First-principles data

GaInN2 in R-3m, on the lattice of ScInN2 / DFT (PBE) / average nearest-neighbor distance ⟨d_NN⟩: 2.276 Å / average nearest-neighbor distance at the 6-coordinate Ga site: 2.242 Å
Sr2RuNbO6 in I4/m, -1.5% biaxial strain in the (001) plane / DFT (PBE) / mean atomic volume: 12.6 Å3/atom
Ga2Cu in P4/mmm / RPBE / E_f: 0.02 eV/atom
GaPO4 in I-4 / GLLB-SC (remark: doubtful) / harmonic mean of the directional hole effective masses: 5.779 m_0
Bi2O2Se in I4/mmm / DFT (PBE) / mean atomic volume: 19.2 Å3/atom; vs measured: volume 18.49 Å³/atom (diffraction)
ordered Sc0.5Ga0.5N in R-3m / DFT (PBEsol) / mean atomic volume: 10.3 Å3/atom
SiC in P6_3/mmc / RPBE (remark: doubtful: it includes the strain energy of another functional's geometry) / energy difference ΔE with respect to the wurtzite phase: 852.8 meV/atom
SrO2 in I4/mmm / HSE06@PBE / calculated min. direct gap: 4.825 eV